Simulation summary

Formula & Symmetry & System & Functional & Remark & Result & lab value \\
\hline
Mn3GaN (manganese gallium nitride) & Pm-3m & spins ferromagnetic & SCAN & - & magnetic moment 1.74 μB per atom & - \\
CdZnC4N4S4 & I-4 & +2.4% uniaxial strain along [001] & LDA & - & calculated band-gap energy 3.40 eV & - \\
anatase titanium dioxide & I41/amd & - & PET-MAD-S 1.6 (machine-learned potential) & - & shear modulus (VRH average) 52.33 GPa; Hill Young's modulus E_H 143.3 GPa; total-energy difference E − E_C2/c -133.8 meV per atom; Poisson's ratio (Voigt–Reuss–Hill average) 0.369; longitudinal wave velocity of the polycrystalline aggregate 8.038 km s⁻¹; isotropic aggregate V_S 3.663 km s⁻¹ & TiO2 (P42/mnm): longitudinal speed of sound = 9.26 km/s (Voigt-Reuss-Hill average of measured elastic constants); TiO2 (phase not stated): Poisson's ratio = 0.28 (polycrystal, 298 K); TiO2 (rutile, P42/mnm): shear modulus = 115 GPa, transverse speed of sound = 5.4 km/s (single crystal); TiO2 (tetragonal): Young's modulus = 283 GPa \\
TiN (titanium nitride) & - & - & PBEsol & doubtful & single-crystal elastic constant C11 640.1 GPa; Poisson's ratio (Voigt–Reuss–Hill average) 0.229; longitudinal wave velocity of the polycrystalline aggregate 10.13 km s⁻¹ & C11 = 625 GPa (cubic), Poisson's ratio = 0.22, longitudinal speed of sound = 9.4 km/s (Brillouin scattering) \\